DFT results

compound & space group & case & theory & result & measured \\
\hline
magnesium cadmium zinc oxide (Mg₁₁CdZn₁₂O₂₄) & Pm, #6 & - & G₀W₀@r2SCAN & calculated band gap by G0W0 4.40 eV & - \\
thulium titanium oxide (Tm₂Ti₂O₇) & Fd3̄m, #227 & - & HSE06 & density 7.29 g/cm³; energy above competing phases 12 meV/atom & density 7010 kg/m³ \\
scandium niobium carbide (ScNb₃C₄) & Cmmm, #65 & (201) facet & r2SCAN & surface energy 1.53 J/m² & - \\
cerium manganese nitride (Ce₂MnN₃) & Immm, #71 & - & r2SCAN+rVV10 & volume 13.6 Å³ per atom & volume 13.41 Å³/atom (diffraction) \\
GdAgMg₈Hg₂₂Te₃₂ & P4̄2m, #111 & - & HSE06 & calculated band gap 0.90 eV & - \\
SmCuAl3 & P4/nmm & (001) surface & r2SCAN & work function 3.00 eV & - \\
tungsten telluride (WTe₂) & C2/m, #12 & - & r2SCAN+rVV10 & energy of formation -0.10 eV per atom & WTe2 (Pmn21): formation enthalpy -38 kJ/mol (single crystal, 298.15 K, fluorine combustion calorimetry) \\
K₃La(O₂)₃(210) slab & P2₁3, #198 & - & r2SCAN & surface energy 0.44 J/m² & - \\